[revPBE+D3] hexagonal AsHg₃ISe₄ [P6₃mc], freestanding sheet, 1 layer: calculated direct band gap = 2.095 eV
[GGA-PBE] orthorhombic B₆Mg₃Ni₁₈Pt₂ [Fmm2], middle pair (remark: doubtful: it includes the strain energy of another functional's geometry): pair interaction energy (negative = attractive) = -0.066 eV
[r²SCAN] rhombohedral BiMnSbTe₄ [R3m]: maximum site-projected spin moment = 4.321 Bohr magnetons
[LDA] TaNbN2 [Imm2]: volume = 10.5 Å^3/atom
[r²SCAN] tetragonal Al₄CuPt [P4/mmm]: electronic DOS in a window of about ±0.2 eV centered on the Fermi energy = 0.329 states/eV per atom
[RPBE] monoclinic ordered Ga₁.₅Al₀.₅AsN [Pm] (remark: doubtful: it includes the strain energy of another functional's geometry): Ga₃AlN₄–Ga₃AlAs₄ mixing energy (Pm endmembers as reference) = 202.4 meV atom⁻¹
[PBE+D3(BJ)] trigonal NbS₃SeW [P3m1], V(W)⁰ defect, 24-atom cell, from the pure elements: formation energy = 5.23 eV
[LDA] tetradymite-type Sb₂SeTe₂, Bi(Te) defect, 1 in 14 (remark: doubtful: it includes the strain energy of another functional's geometry): ΔE_sub = 0.68 eV
[MACE-MPA-0 (machine-learned potential)] hexagonal La₂O₃, Ba(La) defect, 1 in 12: ΔE_sub = 2.92 eV
[GGA-PBEsol] C40 Si₂V, (0001) surface, 10.6 Å film: work function = 4.07 eV; vs measured: Si2V (P6422): work function = 4.63 eV (photoemission in ultrahigh vacuum)
[PBE0@PBE] monoclinic ordered WS₀.₅Se₁.₅ [P2/m], freestanding sheet, 2 layers: calculated direct band gap = 2.627 eV
[PET-OMat-S (machine-learned potential)] rhombohedral CdPbSeTe [R3m]: volume = 29.3 Å^3/atom